DFT results

Within r2SCAN, AgTi (space group P4/nmm) is found to have an E$_{form}$ of -0.04 eV per atom. In the lab, AgTi (P4/nmm) shows a formation enthalpy of -3.199 kJ/mol, or -0.01658 eV/atom (powder, direct synthesis calorimetry).
BeLiAs (space group P4/nmm) was studied in LDA, where its E$_{form}$ equals -0.52 eV per atom.
Within PET-OMAD-S (machine-learned potential), Al4SbAs3 (space group P-43m) is found to have an E$_{form}$ of -0.33 eV per atom.
GaAlLi$_2$Te$_4$ (space group I-4) was studied in optB88-vdW (remark: doubtful: it includes the strain energy of another functional's geometry), where its E$_{form}$ equals -0.78 eV per atom.
Within LDA, TiRu$_2$Nb (space group Fm-3m) is found to have an E$_{form}$ of -0.45 eV per atom.
NiW$_3$ (space group Pm-3m) was studied in PBEsol, where its E$_{form}$ equals 0.17 eV per atom.
Within r2SCAN, ZnCSe$_3$ (space group R-3c) is found to have an E$_{form}$ of 0.19 eV per atom.
sudburyite (palladium antimonide) was studied in PBEsol, where its E$_{form}$ equals -0.45 eV per atom.